When triclinic Ba4Sn2SeS7 in No. 1 is calculated with HSE06, the calculated energy band gap is 3.21 eV.
When LaYCu2 in P4/mmm is calculated with r²SCAN+SOC, the calculated energy band gap is 0.00 eV.
We ran PBEsol on cubic AgBaIrH6 in No. 216 (lattice parameters set to NaBaIrH6 values) and found that its calculated energy band gap is 3.07 eV.
When orthorhombic CsKLi2Cl4 in No. 65 is calculated with r2SCAN, the calculated energy band gap is 4.88 eV.
When trigonal LiFeF6 in No. 149 (lattice parameters set to LiRuF6 values) is calculated with HSE06, the calculated energy band gap is 4.00 eV.
We ran PBEsol on trigonal NaScTe2 in No. 164 and found that its calculated energy band gap is 0.52 eV. Experiment gives NaScTe2 (R-3m) a band gap of 1.2 eV (powder, optical absorption).
When hexagonal cadmium(II) sulfide in No. 186 (10 GPa) is calculated with r²SCAN0, the calculated energy band gap is 3.36 eV. In the lab, CdS (hexagonal (greenockite)) at ambient pressure shows a band gap of 2.42 eV (direct).
We ran DD-r²SCANH on Li3N in Pm-3m (-1% uniaxial strain along [001]) and found that its calculated energy band gap is 2.25 eV. Experiment gives unstrained Li3N (P6/mmm) a band gap of 2.2 eV (300 K).
When monoclinic magnesium metavanadate in No. 12 (uniaxial [100] strain of -2.4%) is calculated with evGW0@r²SCAN (remark: doubtful: a label or description may not fit the structure that was computed), the calculated energy band gap is 5.46 eV.
When tetragonal Cd2Hg3Te5 in No. 119 is calculated with PBEsol, the calculated energy band gap is 0.00 eV.
When cubic calcium difluoride in No. 225 is calculated with mBJ, the calculated energy band gap is 10.30 eV. As measured, it has a band gap of 11.8 eV.
We ran HSEsol on Ba2InO4 in I4/mmm and found that its calculated energy band gap is 0.00 eV.
We ran SCAN0 on AgCuCdSiSe4 in I-4 (on the lattice of AgCuZnSiSe4) and found that its calculated energy band gap is 2.56 eV.
We ran r2SCAN on zinc blende aluminium arsenide (strained +3.6% in shear between [001] and [110]) and found that its calculated energy band gap is 1.61 eV. In experiments on unstrained AlAs (F-43m), the band gap is 2.16 eV (298 K).
We ran HSEsol on trigonal TiMoS3Te in No. 156 (4 GPa) and found that its calculated energy band gap is 0.00 eV.
When cubic Sc2RuNi in No. 225 is calculated with PBEsol+DMFT, the calculated energy band gap is 0.00 eV.
When rhombohedral SnHgS2 in No. 160 is calculated with r2SCAN, the calculated energy band gap is 0.78 eV.
When Bi2ScAlO6 in R3 (+1.5% biaxial strain in the (0001) plane, other dimensions held) is calculated with LDA, the calculated energy band gap is 2.91 eV.
When Y2PTe in C2/m is calculated with HSE06, the calculated energy band gap is 0.00 eV.
We ran SCAN+rVV10 on monoclinic Ca4PCl5 in No. 12 (uniaxial [100] strain of -1%) and found that its calculated energy band gap is 2.25 eV.
We ran r²SCAN0 on orthorhombic hafnium dioxide in No. 29 ((001) biaxial strain, ε∥ = -3%, ε⊥ = 0) and found that its calculated energy band gap is 7.28 eV. As measured, unstrained HfO2 (amorphous) has a band gap of 5.7 eV (electron energy loss spectroscopy).
We ran M11 on orthorhombic BaAu2GeTe4 in No. 23 and found that its calculated energy band gap is 4.42 eV.
When trigonal InGa2AlP4 in No. 156 is calculated with HSEsol, the calculated energy band gap is 1.80 eV.
We ran rMS-RPBEl on tetragonal CsRb3Se2 in No. 115 (lattice parameters set to CsRb3S2 values) and found that its calculated energy band gap is 2.50 eV.